First-principles data

zinc blende CdSe [F-43m] by HSEsol -> ΔEf -0.7 eV atom⁻¹ [measured: CdSe (P63mc): formation enthalpy -145.62 kJ/mol]
RbAuCl4 [C2/c] by PBEsol -> ΔEf -1.0 eV atom⁻¹ [measured: formation enthalpy -614 kJ/mol (isoperibol solution calorimetry)]
LiYbW2O8 [P2/c] by PBE+D3 -> ΔEf -2.4 eV atom⁻¹
Ba2GdNbO6 [I4/m] by r²SCAN+D4 -> cell length a 5.979 Å, length of lattice vector c 8.549 Å [measured: a = 5.994, c = 8.511 Å (tetragonal)]
beta-Cs2SO4 by r²SCAN -> highest vibrational frequency at Γ including longitudinal-transverse optical splitting 1152 1/cm
chalcopyrite ZnSnP2 [I-42d] by BEEF-vdW -> cell length a 5.727 Å, length of lattice vector c 11.476 Å [measured: a = 5.651, c = 11.302 Å (chalcopyrite, ordered, X-ray diffraction)]
ThS [Fm-3m] by PET-OMat (a learned potential that was trained on PBE), at its own relaxed structure and not DFT's -> mean atomic volume 23 Å³/atom [measured: volume 22.93 Å³/atom (diffraction)]
LaVO4 [P21/c] by r²SCAN (remark: without LO-TO splitting) -> highest-frequency Γ mode without LO–TO splitting 897 1/cm [measured: highest zone-centre phonon 882 cm⁻¹ (single crystal, polarized Raman)]